Calculated properties

HfZr$_{2}$N$_{3}$ in C2/m, -2% uniaxial strain along [001] | r²SCAN | density of states within about 0.4 eV of the Fermi level 0.309 states/eV per atom | energy relative to the unstrained cell 5.583 meV/atom | uniaxial stress, positive in tension -7.486 GPa
Pb2ZrTiO6 in P4mm | GGA-PBE | lowest optical phonon at the zone centre (negative if imaginary) 46.17 cm⁻¹ | mean electronic relative permittivity 6.171 | long-wavelength refractive index (mean over directions) 2.484 | birefringence (extraordinary less ordinary index) -0.085; vs experiment: PbZr0.5Ti0.5O3 (alloy, P4mm): refractive index = 2.54 (film, ellipsometry at 633 nm); PbZr0.5Ti0.5O3 (perovskite, P4mm): electronic permittivity = 5.64 (film, spectroscopic ellipsometry)